Simulation summary

FrKScAgCl6 (F-43m) by MS1 → volume 29.2 Å³/atom
ZnCdGe2P2As2 (C2) by DFT-PBEsol → volume 22.3 Å³/atom
Hf2TiSiGe (Cm) by DFT-r2SCAN → volume 17.8 Å³/atom
GeO2 (Pnma) by CHGNet 0.3.0 (machine-learned potential) (remark: doubtful: it relaxed to a cell whose proportions differ from the given one's by over 8%) → volume 12.6 Å³/atom; vs experiment: GeO2 (P42/mnm): volume = 9.26 Å³/atom (diffraction)
Zr3InC (C2/m) by DFT-r2SCAN → volume 19.3 Å³/atom
Pd4Pt2CoAl2 (Cm) by DFT-PBEsol → volume 13.9 Å³/atom
MoCoSi (Pnma) by r2SCAN+rVV10 → volume 12.3 Å³/atom
In4AlGaTe2Se4 (Cm) by MACE-MPA-0+D3(BJ) (machine-learned potential) → volume 30.0 Å³/atom
CrAl (Pnma) by DFT-PBEsol (remark: doubtful) → volume 12.6 Å³/atom
PdCuGa (I4mm) by PET-MAD-S 1.6 (machine-learned potential) → volume 13.5 Å³/atom
Cd2Zn4S5Te (P3) by PET-OMat-S (machine-learned potential) → volume 23.5 Å³/atom
stannite Cu2HgSiTe4 (I-42m) by DFT-HSE06 → volume 28.2 Å³/atom
V2IrC (R3m) by DFT-r2SCAN → volume 11.4 Å³/atom
Zr6C2N (P42/mnm) by DFT-PBEsol → volume 16.3 Å³/atom
Cs2SnBrClI2 (C2/m) by DFT (LDA) → volume 40.4 Å³/atom
Hf6GaSb2 (P-62m) by BEEF-vdW → volume 21.3 Å³/atom
CdPbAsP (Cc) by DFT-PBEsol → volume 27.9 Å³/atom
SrCaMgPBi (Cmc2_1) by SevenNet-l3i5 (machine-learned potential) → volume 29.2 Å³/atom
ZrV6Mn2 (C2/m) by DFT-PBEsol → volume 13.2 Å³/atom
YSc2Hf3C3N3 (Cm) by PET-OMAD-S (machine-learned potential) → volume 12.3 Å³/atom
HgZn3S3Se (R3m) by Stillinger-Weber (force field) → volume 21.8 Å³/atom
Ir2ZnGa (Cmmm) by r2SCAN+SOC → volume 13.6 Å³/atom
AuAsTe4 (C2/m) by DFT-PBEsol → volume 26.1 Å³/atom
V8Au (I4/mmm) by DFT-r2SCAN → volume 13.7 Å³/atom
Ti3Rh2Pt2 (C2/m) by DFT-r2SCAN → volume 15.0 Å³/atom
Sc4Ni2ZnGa (R-3m) by DFT-r2SCAN → volume 17.1 Å³/atom
BeH2 (I-42d) by PBEsol+D3 → volume 7.0 Å³/atom; vs experiment: BeH2 (Ibam): volume = 8.09 Å³/atom (diffraction)
U4SbPN4 (Cmmm) by SevenNet-l3i5 (machine-learned potential) → volume 17.5 Å³/atom
Se (Pm-3m) by WC → volume 22.8 Å³/atom; vs experiment: Se (P21/c): volume = 29.25 Å³/atom (150 K, diffraction)
Bi3InSe6 (Cmc2_1) by DFT-HSE06 → volume 29.3 Å³/atom
Ba2In5AlGa2 (P-4m2) by DFT-r2SCAN → volume 27.2 Å³/atom
W2Mo3S5Se5 (Cm) by r2SCAN+D3(BJ) → volume 19.3 Å³/atom